Calculated properties

formula & space group & system & theory & remark & result & experiment \\
\hline
SrGaH5 & P21 & - & r²SCAN & - & static k value 10 & - \\
Li2AgPSe3S & Cm & - & SevenNet-0 (machine-learned potential) & doubtful: it relaxed to a cell whose proportions differ from the given one's by over 8% & polycrystalline transverse sound velocity 1.171 km/s; Θ$_D$ (elastic) 137.3 K & - \\
In$_2$AuAg$_5$ & I4/mmm, No. 139 & - & optB88-vdW & - & ΔE$_f$ 0.0 eV/atom & - \\
Nb$_2$ZrC$_2$ & Immm, No. 71 & - & MACE-MPA-0 (machine-learned potential) & - & min. optical phonon freq. at Γ (imag. as negative) 138.7 cm^-1 & - \\
wurtzite aluminium nitride & P6$_3$mc, No. 186 & +1% [0001] uniaxial strain & MEAM (force field) & - & min. optical phonon freq. at Γ (imag. as negative) 187.2 cm^-1 & - \\
AlAg$_2$Y & P6$_3$/mmc, No. 194 & using the YPd$_2$Al cell parameters & GGA-PBEsol & - & e-ph resistivity at room temperature (I ∥ ab) 15.09 μΩ cm; phonon-limited electrical resistivity ρ$_c$ at room temperature 38.52 μΩ cm; λ$_e$-ph 0.383; electron MFP at room temperature 6.685 nm & - \\
K$_2$RbH$_2$F & I4/mmm, No. 139 & (001) in-plane biaxial strain of -0.75% & r²SCAN & - & unit-cell parameter a 3.959 Å; c-axis length 16.92 Å; mass per unit volume 2.312 g cm⁻³; mean nearest-neighbor separation 2.789 Å; shortest bond length from K to its first coordination sphere 2.776 Å; first-shell K bond distance (max.) 2.812 Å & - \\
PbPtO4 & I41md & - & HSE & - & theoretical E$_g$^dir 2.112 eV & - \\
BaC2 & C2/m & - & optB88-vdW & - & theoretical E$_g$^dir 2.196 eV & - \\
HgSb$_2$S$_2$Cl$_2$ & C2/m, No. 12 & - & PET-OMat-S (machine-learned potential) & doubtful: it relaxed to a cell whose proportions differ from the given one's by over 8% & Hill shear modulus 3.03 GPa; Young's modulus E in the Hill approximation 7.93 GPa; isotropic Poisson ratio (VRH) 0.311; polycrystalline longitudinal sound velocity 1.577 km/s; polycrystalline transverse sound velocity 0.826 km/s; Θ$_D$ (elastic) 87.58 K & - \\
CsLiMnTe2 & I-4m2 & -1.6% biaxial strain in the (001) plane & SevenNet-0 (machine-learned potential) & not the ground state & average volume per atom 34 Å3/atom & - \\
Ca$_3$BaS$_4$ & Cmmm, No. 65 & - & HSE06+BSE & - & n at 589 nm including e–h interaction 2.416 & - \\
La4BiSbO4 & Cmmm & - & r²SCAN & - & mass per unit volume 6.761 g cm⁻³; mean nearest-neighbor separation 2.634 Å; unit-cell parameter a 5.749 Å; unit cell dimension b 14.12 Å; c-axis length 5.749 Å; average bond length from Bi to its 20 closest atoms 3.918 Å & - \\
HfSiGe$_2$O$_8$ & Cmm2, No. 35 & - & r²SCAN & - & mass per unit volume 6.827 g cm⁻³; mean nearest-neighbor separation 1.848 Å; unit-cell parameter a 6.239 Å; unit cell dimension b 6.390 Å; c-axis length 5.855 Å; avg. NN distance at the Si site (6 neighbors) 1.816 Å & - \\
scheelite-type lutetium orthoarsenate & - & - & MACE-MPA-0 (machine-learned potential) & - & average volume per atom 12 Å3/atom & LuAsO4 (I41/amd): volume = 12.53 Å³/atom (diffraction) \\
LaLiZn2Al & Imm2 & on the lattice of LaPdZn2Al & GGA-PBEsol & - & mean density of states in a window of roughly ±0.2 eV centred on E$_F$ 0.881 states/eV per atom; direction-averaged ω$_p$ 4.602 eV; orientationally averaged ρλ figure of merit 10.30 10⁻¹⁶ Ω m² & - \\
SnAuAgLi$_2$S$_4$ & I222, No. 23 & - & PET-OMAD-S+D3(BJ) (machine-learned potential) & doubtful: it relaxed to a cell whose proportions differ from the given one's by over 8% & average volume per atom 19 Å3/atom & - \\
TiHfAu & P-3m1 & - & PET-OMAD-S (machine-learned potential) & - & average volume per atom 18 Å3/atom & - \\
LaRh2B2N & I4/mmm & - & r²SCAN-L & - & average volume per atom 13 Å3/atom & - \\
AlNa$_3$P$_2$ & Ibam, No. 72 & - & r²SCAN & - & highest zone-center phonon frequency of the computed cell 409.2 cm^-1 & - \\
SrRuTeO6 & P312 & at 10 GPa & vdW-DF2 & - & magnetization M 0.2 μ_B/atom & - \\
zinc-blende indium monobismuthide & - & - & PET-OMAD-S (machine-learned potential) & - & Hill shear modulus 14.58 GPa; Young's modulus E in the Hill approximation 38.44 GPa; C$_{11}$ 47.25 GPa; C$_{12}$ 29.09 GPa; C$_{44}$ 20.04 GPa; highest zone-center phonon frequency of the computed cell 141.1 cm^-1 & - \\
Pb$_6$PtPdSr$_2$ & Amm2, No. 38 & - & HSE & - & average volume per atom 29 Å3/atom & - \\
Ag$_3$CsBr$_4$ & Pm$\bar{3}$m, No. 221 & - & PET-OMAD-S (machine-learned potential) & - & Hill shear modulus 7.42 GPa; Young's modulus E in the Hill approximation 20.43 GPa; highest zone-center phonon frequency of the computed cell 206.1 cm^-1; isotropic Poisson ratio (VRH) 0.377; polycrystalline longitudinal sound velocity 2.606 km/s; polycrystalline transverse sound velocity 1.159 km/s & - \\